DFT results

crystal  space group  case  method  remark  result  measured
cubic lanthanum titanium trioxide  -  at 16 gigapascals  r2SCAN meta-GGA  -  lattice parameter a 3.846 angstrom; crystal density 6.853 g/cm3; average nearest-neighbor distance 2.082 angstrom; shortest O–neighbor distance in the first coordination shell 1.923 angstrom; maximum first-shell O–neighbour separation r_max 1.923 angstrom; relative volume change -6.706 %  LaTiO3 (Pm-3m) at ambient pressure: a = 3.92 Å (diffraction)
orthorhombic Ba6Zn2CdIn3  Immm  -  DFT (PBEsol)  -  DOS near E_F (about ±0.4 eV) 0.732 states/eV per atom  -
trigonal PdCo6Au2In3  P3m1  -  DFT (PBEsol)  -  DOS near E_F (about ±0.4 eV) 1.150 states/eV per atom; spin polarization ratio near the Fermi energy -64.76 %; maximum site-projected spin moment 1.853 μ_B  -
monoclinic Ta2SnTe6  C2/m  -  r2SCAN+rVV10  -  DOS near E_F (about ±0.2 eV) 0.398 states/eV per atom  -
FePt2Ni  Pmmm  -  DFT (PBEsol)  -  magnetization M 1.02 μB per atom  -
tetragonal Fe4STe3  P4mm  +4.5% biaxial strain parallel to (001)  rev-vdW-DF2  -  DOS near E_F (about ±0.2 eV) 0.847 states/eV per atom; spin polarization ratio near the Fermi energy 16.09 %; maximum site-projected spin moment 1.935 μ_B; magnetocrystalline anisotropy energy (positive for an easy axis) -0.024 meV/atom; uniaxial magnetocrystalline anisotropy constant K_u (positive for easy axis) -0.179 MJ/m³; M_orb for the most magnetic atomic species 0.048 μ_B  -
Mg2ZnHgSe4  Cm  -2% uniaxial strain along [100]  MACE-MPA-0 (machine-learned potential)  -  elastic strain energy 2.128 meV/atom; σ (uniaxial, tension positive) -1.243 GPa  -
Y2MnZrS6  R3  +0.8% biaxial strain in the (10-10) plane  DFT (PBEsol)  -  maximum site-projected spin moment 4.169 μ_B; elastic strain energy 0.720 meV/atom; average of the two in-plane principal stresses (tension taken as positive) 0.709 GPa  -
trigonal Cu7Ag2  P-31m  [0001], [1-100] shear strain component = +4.5%  DFT-LDA  -  DOS near E_F (about ±0.2 eV) 0.269 states/eV per atom  -
trigonal WMo2SnSe8  P3m1  lattice fixed to that of WMo2VSe8  DFT-LDA  -  DOS near E_F (about ±0.4 eV) 0.222 states/eV per atom  -
monoclinic In6Al3GaP10  Pm  -1.5% biaxial strain parallel to (100)  DFT (PBEsol)  -  calculated E_g^dir 1.032 eV  -
trigonal MgHgZn4Te6  P3m1  -  PET-OMat-S+D3(BJ) (machine-learned potential)  -  VRH shear modulus G 16.95 GPa; E_Hill 45.01 GPa; C11 65.84 GPa; C12 34.40 GPa; C13 26.20 GPa; C33 87.57 GPa  -
Mg2GeSiO6  Cc  +2.4% uniaxial strain along [001], other dimensions held  r2SCAN meta-GGA  -  elastic strain energy 4.319 meV/atom; σ (uniaxial, tension positive) 5.900 GPa  -
tetragonal MnCu4S5  I-4  +2% (001) biaxial strain, out-of-plane dimension fixed  DFT (PBEsol)  doubtful  elastic strain energy 7.680 meV/atom  -
In4AlP3Bi2  I-4m2  -  DFT (PBEsol)  -  lowest optical phonon frequency at Γ (imaginary shown as negative) 22.30 cm^-1  -
Ga2SeSTe  Cc  +4.5% shear strain between [010] and [001]  r2SCAN meta-GGA  -  average nearest-neighbor distance 2.388 angstrom; shortest Ga–neighbor distance in the first coordination shell 2.292 angstrom; maximum first-shell Ga–neighbour separation r_max 2.578 angstrom  -
Ta8Nb2Pd  C2/m  -  r2SCAN meta-GGA  -  lattice parameter a 16.66 angstrom; b 3.317 angstrom; c lattice constant 7.317 angstrom; crystal density 14.81 g/cm3; average nearest-neighbor distance 2.836 angstrom; β (conventional cell) 105.2 °  -
Mg2SiO4  P-3m1  -0.8% biaxial strain in the (0001) plane  PBEsol+D3(BJ)  -  electron effective mass 0.40 m₀  -
trigonal YAlI  P-3m1  -  r2SCAN+D3(BJ)  -  crystal density 4.507 g/cm3; average nearest-neighbor distance 2.897 angstrom; lattice parameter a 4.250 angstrom; c lattice constant 11.44 angstrom; average distance from the Al site to its 3 nearest neighbors 2.489 angstrom  -
orthorhombic scandium chloride (ScCl3)  Pmmn  lattice fixed to that of YCl3  HSE06+BSE  -  E_b^exc of the direct-exciton ground state 1.461 eV; photon energy of the first optically allowed exciton resonance 3.360 eV; optical absorption threshold at 10 per micron 3.514 eV; R(589 nm) 11.46 %; n(589 nm) 2.023  -
BaCu2O3  Cmmm  -  rMS-RPBEl  -  calculated band gap E_g 0.00 eV  -
monoclinic C18H10Cl2As2  P21/c  -  rVV10  -  atomic volume 12.3 Å³ per atom  -
tetragonal Y2PdCu3Ga4  P-4m2  -  PET-OMat-S (machine-learned potential)  -  bulk modulus K 93 GPa  -
rhombohedral In2Ga5PSb6  R3m  +3.6% strain applied along the [0001] axis  r2SCAN meta-GGA  -  calculated band gap E_g 0.00 eV  -
monoclinic Fe3CoMn2  C2/m  -0.8% biaxial strain parallel to (001)  HSE06 hybrid DFT  doubtful: the run may have ended in a false, metastable or unconverged electronic or spin state  magnetization M 1.85 μB per atom  -
orthorhombic PbCu3InS4  Ama2  -  AM05  doubtful: it includes the strain energy of another functional's geometry  E_form -0.30 eV/atom  -
rhombohedral VIn3O6  R3  antiferromagnetic order between adjacent (10-10) planes  r2SCAN meta-GGA  doubtful: it includes the strain energy of another functional's geometry  ΔE with respect to the FM-initialized state -1.90 meV per V atom  -
rhombohedral Cu4Co8Sn3Si  R-3m  at 2 gigapascals  r2SCAN meta-GGA  doubtful  atomic volume 12.3 Å³ per atom  -
skippenite (Bi2Se2Te)  -  -  HSE06+D3  -  calculated band gap E_g 1.36 eV  Bi2Se2Te (alloy, R-3m): band gap 0.25 eV (ARPES at 10-80 K)
BaMgAsF  P4/nmm  -  r2SCAN meta-GGA  -  E_form -2.34 eV/atom  -
Mo4CoRh  F-43m  -  r2SCAN meta-GGA  -  C44 96.38 GPa; maximum site-projected spin moment 1.937 μ_B; VRH Poisson's ratio 0.325; aggregate compressional wave velocity V_P 5.811 km/s; isotropic aggregate V_S 2.960 km/s; Debye temperature from elastic constants 396.3 K  -
tetragonal HgSn4S2Te3  I4/mmm  -  PET-OMat-S (machine-learned potential)  -  atomic volume 29.9 Å³ per atom  -